First-principles data

Compound & Space group & Case & Functional & Remark & Result & measured \\
\hline
Hf4AlB2Te & P-6m2, No. 187 & - & MACE-MPA-0 (machine-learned potential) & - & bulk modulus 137 GPa & - \\
CsH2N & Cm, No. 8 & (100) biaxial strain, ε∥ = +2%, ε⊥ = 0 & DFT-PBEsol & - & computed band gap 1.82 eV & - \\
tetragonal perovskite KNbO3 & - & +2% [001] uniaxial strain, lateral dimensions fixed & DFT-r2SCAN & without LO-TO splitting & highest Γ-point phonon frequency 650 cm^-1 & unstrained KNbO3 (orthorhombic perovskite, Amm2): highest zone-centre phonon 602 cm⁻¹ (ceramic, 300 K, Raman scattering) \\
InGa5P6 & Pmm2, No. 25 & - & PET-OMat-S (machine-learned potential) & - & bulk modulus 72 GPa & - \\
ordered YOBr0.5I0.5 & P4mm, No. 99 & - & DFT (LDA) & - & V/N 20.7 Å³/atom & - \\
MgLa2SiO6 & I4/m & - & DFT-r2SCAN & - & me* 0.59 m₀ & - \\
Sc3RuAg2 & P4/mmm, No. 123 & uniaxially strained by +2% along [001] & LAK & - & average DOS within approximately ±0.2 eV of the Fermi level 0.667 states/eV per atom; energy difference ΔE with respect to the unstrained lattice 1.957 meV atom⁻¹; σ_uniaxial (tensile > 0) 1.235 GPa & - \\
WMoVCrC2 & P4mm, No. 99 & in the unit cell of NbMoVCrC2 & DFT-r2SCAN & - & lowest zone-center optical phonon frequency (negative if imaginary) 120.6 cm^-1 & - \\
ordered In0.4Ga0.2Al0.4N & R3m, No. 160 & - & DFT-PBEsol & - & hole effective mass (harmonic mean over directions) 0.357 m₀; Hill shear modulus 78.14 GPa; Young's modulus E in the Hill approximation 202.5 GPa; elastic stiffness coefficient c11 285.8 GPa; elastic stiffness coefficient c12 104.3 GPa & - \\
B2PSb & P-4m2, No. 115 & in the unit cell of B2PAs & DFT-PBEsol & without LO-TO splitting & highest Γ-point phonon frequency 801 cm^-1 & - \\
K3TaSeTe3 & R3m, No. 160 & - & DFT-r2SCAN & - & computed band gap 1.62 eV & - \\
Mg4ZnO5 & I4/mmm & -1.2% biaxial strain in the (001) plane & DFT-PBEsol & - & energy difference ΔE with respect to the unstrained lattice 2.842 meV atom⁻¹; mean biaxial stress (tension positive) -4.148 GPa & - \\
As4Se3 & R-3m & at 4.5 GPa & sX-LDA & - & V/N 19.7 Å³/atom & - \\
NaKAuP & Ama2, No. 40 & - & DFT-r2SCAN & - & ΔHf -0.55 eV atom⁻¹ & - \\
ordered Ti0.5Zr0.5Se2 & P-3m1, No. 164 & - & rev-vdW-DF2 & - & V/N 23.6 Å³/atom & Ti0.5Zr0.5Se2 (P2/m): volume 23.13 Å³/atom (diffraction) \\
Nb4InC2Te & P-6m2, No. 187 & - & DFT-r2SCAN & - & electron-phonon resistivity at 300 K 49.3 uOhm cm & - \\
NiO2 & P6_3mc, No. 186 & +1.5% equibiaxial strain in (0001) & rVV10 & doubtful: it relaxed to a cell whose proportions differ from the given one's by over 8% & V/N 10.2 Å³/atom & - \\
Rb2Ge2SbBi & Cm, No. 8 & - & PET-OMat-S+D3(BJ) (machine-learned potential) & - & V/N 34.6 Å³/atom & - \\
Mg9InSi2 & P4/mmm & - & DFT-PBEsol & - & lowest zone-center optical phonon frequency (negative if imaginary) 68.07 cm^-1 & - \\
HfPtSi & P6_3mc, No. 186 & - & SCAN+rVV10 & - & average DOS within approximately ±0.2 eV of the Fermi level 0.194 states/eV per atom & - \\
AgLaPtAu & R3m, No. 160 & - & DFT-PBEsol & - & elastic stiffness coefficient c13 69.91 GPa; elastic stiffness coefficient c33 113.5 GPa; elastic stiffness coefficient c44 29.05 GPa; direction-averaged Drude plasma frequency 4.504 eV; free-carrier plasma energy in the ab plane 5.060 eV; Drude plasma frequency for light polarized along c 3.108 eV & - \\
Cd2HgSeTe2 & Cm, No. 8 & - & Stillinger-Weber (force field) & - & Hill shear modulus 20.36 GPa; Young's modulus E in the Hill approximation 53.19 GPa; νH 0.306; longitudinal sound velocity vl (polycrystalline) 3.316 km/s; shear sound speed (polycrystalline) 1.753 km/s; θD from elastic constants 184.3 K & - \\
4H-SiC & P63mc & -3.6% biaxial strain in the (0001) plane & rSCAN & - & computed minimum direct band gap 3.628 eV & unstrained SiC (3C, F-43m): smallest direct gap 6.0 eV (298 K) \\
YPd6Ga & P4/mmm, No. 123 & - & r²SCAN+rVV10 & doubtful: it includes the strain energy of another functional's geometry & ΔHf -0.68 eV atom⁻¹ & - \\